## Ba2ZrTiO6 (Amm2)
rigid-ion Morse (force field) results
remark: doubtful
V/N: 14 Å3/atom

## ordered Mg0.5Zn0.5O (No. 65), +0.8% biaxial strain in the (001) plane
vdW-DF-cx+U results
V/N: 12 Å3/atom

## Ni3Ag3Sn2 (No. 6)
r2SCAN meta-GGA results
V/N: 16 Å3/atom

## 3R-MoSSe
vdW-DF2 results
V/N: 22 Å3/atom

## h-magnesium monoxide (No. 194)
SCAN results
V/N: 11 Å3/atom
measured: MgO (Fm-3m): volume = 9.34 Å³/atom (diffraction)

## zinc-blende ZnS (F-43m), +1% uniaxial strain along [111]
MACE-MPA-0 (machine-learned potential) results
V/N: 20 Å3/atom
measured: unstrained ZnS (F-43m): volume = 19.09 Å³/atom (diffraction)

## rock-salt SnP (Fm-3m), -4.5% uniaxial strain along [001]
DFT (PBEsol) results
V/N: 20 Å3/atom

## HfZrTiSe6 (No. 156)
r2SCAN meta-GGA results
V/N: 21 Å3/atom